Simulation summary

When In substituting for Sn in VPd9Sn2 (space group P4/mmm) (1 in 4) is calculated with HSE (remark: doubtful), the substitution energy E_sub is 0.14 eV.
When O substituting for S in CuBS2 (space group I-42d) (1 in 16) is calculated with SOGGA (remark: doubtful: it includes the strain energy of another functional's geometry), the substitution energy E_sub is -1.53 eV.
When CuZr₂Hf (110) (space group P4/mmm) (6.7 Å thin film) is calculated with MACE-MPA-0 (machine-learned potential), the surface formation energy is 1.61 J m-2.
We ran MACE-MPA-0 (machine-learned potential) on Mn₄UP₂ (space group P4₂/mnm) and found that its lowest zone-center optical phonon frequency (negative if imaginary) is 65.19 cm⁻¹.
We ran GGA-PBEsol on AuTe₂Cl (010) (space group Cm) (8.0 Å thin film) and found that its calculated min. direct gap is 0.405 eV.
We ran r²SCAN on Sc₈S₄AsSe₇ (space group C2) (pair in the close arrangement) and found that its pairwise interaction energy ΔE_int (positive = repulsive) is -1.219 eV.
When Al₄Ti₈C₃N (space group P2/m) is calculated with HSE, the density of states N(E) averaged over approximately E_F ± 0.4 eV is 0.289 states/eV per atom.
We ran DFT-LDA on a neutral Ptᵢ center in Ga₄PtIr₃Sr₂ (space group P4̄m2) (30-site supercell) and found that its density of states N(E) averaged over approximately E_F ± 0.4 eV is 0.380 states/eV per atom.
We ran SevenNet-0 (machine-learned potential) on Sc5Co (space group P-1) and found that its V/N is 21.5 Å^3/atom.
When a neutral Inᵢ center in Ga₂InCa₅ (space group Fmmm) (32-atom supercell, referenced to the pure elements) is calculated with GGA-PBEsol, the E_f is 0.40 eV.
When a Pd(Co) center (11-fold site) in Co₆CaAs₄ (space group P6̄m2) (1-in-18 replacement) is calculated with r²SCAN (remark: doubtful: the cells may be in different spin or electronic states, so their differences needn't come from the stated change), the substitution energy E_sub is -0.15 eV.
We ran GGA-PBEsol on a neutral Vac(La) center in Sc₃LaO₆ (space group R3) (40-atom supercell, referenced to the pure elements) and found that its E_f is 12.32 eV.
When a Si(In) center in chalcopyrite In₀.₅Ga₀.₅Sb (1-in-8 replacement) is calculated with PET-OMat-S (machine-learned potential), the substitution energy E_sub is 1.04 eV.
We ran GGA-PBEsol on an isolated sheet of ordered In₀.₅Al₀.₅S₀.₇₅Se₀.₂₅ and found that its CBM effective mass is 0.82 mₑ.
We ran PET-OMAD-S (machine-learned potential) on SnAu₅Ag₃ (space group Imm2) and found that its transverse elastic wave velocity in the polycrystal is 1.194 km s⁻¹ and its Debye temperature from elastic constants is 155.5 K.
When ZrWSi (space group Pnma) is calculated with MGGAC, the density of states N(E) averaged over approximately E_F ± 0.4 eV is 0.379 states/eV per atom.
We ran r²SCAN on a neutral Vac(Br) center (site 2 of 3) in LuLi₃Br₆ (space group C2) (30-site supercell) and found that its calculated largest E_g near the Fermi energy is 3.444 eV and its calculated HOMO-LUMO energy gap ΔE_HL is 1.159 eV.
When an Ag(Hg) center (site 2 of 2) in Hg₂GeTe₄ (space group I4̄) (1-in-10 replacement) is calculated with r²SCAN, the substitution energy E_sub is 0.57 eV.
Experiment gives WCuO4 (P-1) an ordered moment of 0.67 μB (triclinic cuproscheelite, for Cu). When triclinic WCuO₄ is calculated with r²SCAN (remark: not the ground state), the highest spin magnetic moment among all atomic sites is 0.705 Bohr magnetons.
When RbLiGeF6 (space group P312) is calculated with GGA-PBEsol, the Hill shear modulus is 13.41 GPa, the polycrystalline Young's modulus (Hill) is 34.68 GPa, the c11 is 49.10 GPa, the c12 is 20.03 GPa and the c13 is 17.15 GPa.
We ran HSE on a neutral Vac(Mg) center in GaZnCuY₃Mg₃ (space group P3) (27-site supercell) and found that its density of states N(E) averaged over approximately E_F ± 0.4 eV is 0.597 states/eV per atom.
We ran HSE on HgAuLi₃Hf (space group P3m1) and found that its V/N is 18.6 Å^3/atom.
We ran GGA-PBEsol on Al₃RhCa₂ (space group P6₃/mmc) and found that its V/N is 19.3 Å^3/atom.
We ran r2SCAN+rVV10 on S substituting for Br (site 1 of 2) in Tl2PdFBr3 (space group Amm2) (1 in 12) and found that its length of lattice vector a is 4.017 Å, its unit-cell parameter b is 8.723 Å, its lattice parameter c is 10.96 Å, its mean shortest interatomic distance from the doping site is 2.192 Å and its relative change in mean atomic volume is -2.372 %.
When HfN (space group P6₃/mmc) is calculated with r²SCAN, the density of states N(E) averaged over approximately E_F ± 0.2 eV is 0.119 states/eV per atom.
We ran HSE12 on a sheet of ReTe2 (space group P-1) (1 layer) and found that its calculated bandgap energy is 1.71 eV.
We ran HSE on a Mn(Si) center in Mn5Si3-type Zr₅Si₃ (space group P6₃/mcm) (1-in-12 replacement) and found that its density of states N(E) averaged over approximately E_F ± 0.4 eV is 0.398 states/eV per atom, its spin polarization near E_F is -4.22 %, its total spin magnetic moment of the cell is 4.523 Bohr magnetons and its highest spin magnetic moment among all atomic sites is 4.266 Bohr magnetons.
We ran HSE on Fe substituting for Ir (4-fold site) in Mg2Ir5AlB2 (space group P4/mbm) (1 in 20) (remark: doubtful: it includes the strain energy of another functional's geometry) and found that its substitution energy E_sub is 1.07 eV.
When a neutral Vac(Sr) center in Zn₃Mg₆Sr₂ (space group P31m) (33-atom supercell, referenced to the pure elements) is calculated with r²SCAN, the E_f is 2.70 eV.
When a neutral vanadium antisite on the phosphorus site (9-fold site) in NiVP (space group P6̄2m) (27-site supercell) is calculated with PBEsol+DMFT, the largest persistent d-electron local moment in the paramagnet is 0.598 Bohr magnetons and the highest instantaneous on-site magnetic moment of the d electrons is 1.967 Bohr magnetons.
We ran GGA-PBEsol on MnLa₂MgO₆ (112̄0) (space group R3̄) (5.5 Å thin film) and found that its surface formation energy is 1.18 J m-2.
We ran PET-OMAD-S (machine-learned potential) on the (100) surface of BaIr2Sn2 (space group I4/mmm) (8.9 Å film) and found that its surface formation energy is 0.93 J m-2.